According to r2SCAN, trigonal Ga$_3$Co$_2$ (space group P-3m1) (remark: the magnetic order is undecided) has a maximum local magnetic moment of 0.71 Bohr magnetons, a magnetic polarization J of 0.23 T, an absolute DOS spin polarization at E$_F$ of 43 % and a FM stabilisation energy against the most favourable competing order of 1 meV per magnetic atom.
As measured, Sr2FeO4 (I4/mmm) has an ordered moment of 2.65 μB (for Fe, 1.8 K, neutron powder diffraction). According to r2SCAN, Sr2FeO4 (space group I4/mmm) (remark: the magnetic order is undecided) has a maximum local magnetic moment of 3.10 Bohr magnetons, a magnetic polarization J of 0.48 T, an absolute DOS spin polarization at E$_F$ of 32 % and a FM stabilisation energy against the most favourable competing order of 1 meV per magnetic atom.
According to r2SCAN, LaScGe (space group I4/mmm) has a maximum local magnetic moment of 0.26 Bohr magnetons, a magnetic polarization J of 0.15 T and an absolute DOS spin polarization at E$_F$ of 61 %.
According to r2SCAN, cubic Pd$_6$Mg$_2$Pr$_3$ (space group Im-3m) (remark: 4f moments left out) has a maximum local magnetic moment of 0.04 Bohr magnetons, a magnetic polarization J of 0.03 T and an absolute DOS spin polarization at E$_F$ of 6 %.
At the r2SCAN level, Hf5NiSb2 (space group I4/mcm) shows a maximum local magnetic moment of 0.51 Bohr magnetons, a magnetic polarization J of 0.11 T, an absolute DOS spin polarization at E$_F$ of 18 % and a FM stabilisation energy against the most favourable competing order of 21 meV per magnetic atom.
At the r2SCAN level, tetragonal USiS (space group P4/nmm) (remark: the magnetic order is undecided) shows a maximum local magnetic moment of 2.04 Bohr magnetons, a magnetic polarization J of 0.00 T, an absolute DOS spin polarization at E$_F$ of 0.0 % and a FM stabilisation energy against the most favourable competing order of -1 meV per magnetic atom.
As measured, MnO2 (P42/mnm) has an ordered moment of 2.34 μB (rutile, for Mn, neutron scattering). According to r2SCANh, beta-MnO$_2$ (space group P4$_2$/mnm) has a maximum local magnetic moment of 2.47 Bohr magnetons, a magnetic polarization J of 0.00 T and a FM stabilisation energy against the most favourable competing order of -39 meV per magnetic atom.
At the r2SCAN level, hexagonal Ni$_5$Pu (space group P6/mmm) shows a maximum local magnetic moment of 4.63 Bohr magnetons, a magnetic polarization J of 0.43 T, an absolute DOS spin polarization at E$_F$ of 65 % and a FM stabilisation energy against the most favourable competing order of 18 meV per magnetic atom.
At the r2SCAN+U level, tetragonal TiFeSr$_2$O$_6$ (space group P4/mmm) shows a maximum local magnetic moment of 3.48 Bohr magnetons, a magnetic polarization J of 0.40 T, an absolute DOS spin polarization at E$_F$ of 100 % and a FM stabilisation energy against the most favourable competing order of 25 meV per magnetic atom.
At the r2SCAN+rVV10 level, rhombohedral EuTl2As2 (space group R-3m, rhombohedral) shows a maximum local magnetic moment of 6.78 Bohr magnetons and an absolute DOS spin polarization at E$_F$ of 76 %.
In experiments on MnNaO2 (C2/m), the ordered moment is 2.92 μB (for Mn, neutron powder diffraction). At the r2SCAN+U level, orthorhombic MnNaO$_2$ (space group Pmmn) shows a maximum local magnetic moment of 3.31 Bohr magnetons, a magnetic polarization J of 0.00 T and a FM stabilisation energy against the most favourable competing order of -75 meV per magnetic atom.
At the r2SCAN level, orthorhombic Pd$_9$TcCAs (space group Pmm2) shows a maximum local magnetic moment of 0.80 Bohr magnetons, a magnetic polarization J of 0.00 T, an absolute DOS spin polarization at E$_F$ of 0.0 % and a FM stabilisation energy against the most favourable competing order of -5.3 meV per magnetic atom.